Calculated properties

* Te in P3121, (0001) surface, 7.9 Å film: DFT-HSE06 calculated E$_{g}$ 0.00 eV [observed: bulk Te (P3121): band gap = 0.33 eV]
* Al$_{3}$Zn$_{4}$(0001) slab in P6$_{3}$/m, No. 176, 11.5 Å thick film: DFT-r2SCAN (remark: doubtful) electronic density of states near the Fermi level (within about 0.2 eV) 0.355 states/eV per atom
* In$_{3}$TiZr$_{4}$(1 0 0) slab in I4/mmm, No. 139, 10.8 Å thick film: HSE03 (remark: doubtful: it includes the strain energy of another functional's geometry) surface formation energy 1.48 J m-2
* MgC2 in P42/mnm, Br substituting for Mg, 1 in 16: DFT (LDA) M$_{tot}$ per cell 1 μB, maximum spin magnetic moment on a single atom 0.285 μB
* La2AgGa10 in C2/m: DFT-r2SCAN electronic density of states near the Fermi level (within about 0.4 eV) 0.283 states/eV per atom
* Ca$_{3}$CoMnO$_{6}$ in R$\bar{3}$c, No. 167, V$_{Co}$ (q = 0) defect, 44-site supercell: DFT-HSE06 (remark: doubtful) calculated maximum bandgap in the neighbourhood of the Fermi energy 1.448 eV [observed: Ca3CoMnO6 (R-3c): band gap = 1.73 eV (film, UV-visible absorption)]
* BiSbSeTe$_{2}$, nanosheet: DFT-r2SCAN harmonic mean of the directional hole effective masses 0.419 mₑ, alloy formation energy referenced to the corresponding BiSbTe$_{3}$ and BiSbSe$_{3}$ sheets 17.80 meV/atom
* Ir$_{2}$NbTiY in I$\bar{4}$m2, No. 119, Pt$_{Ir}$ defect, site fraction 1/10: DFT-PBEsol electronic density of states near the Fermi level (within about 0.4 eV) 0.674 states/eV per atom
* Li$_{4}$MoO$_{5}$ in P$\bar{1}$, No. 2, H$_{O}$ defect (site 2 of 5), site fraction 1/20: BEEF-vdW M$_{tot}$ per cell 0.999 μB
* CrF$_{6}$Tl$_{2}$ in P$\bar{3}$m1, No. 164: DFT-PBEsol magnetic moment per atom 0.22 μB/atom
* CaCu$_{2}$GeSe$_{4}$(1 0 0) slab in I$\bar{4}$2m, No. 121, 6.1 Å thick film: DFT-r2SCAN ionisation energy 4.93 eV
* D022 MoNi$_{3}$(1 0 0) slab, 7.1 Å thick film: DFT-r2SCAN work function Φ 4.84 eV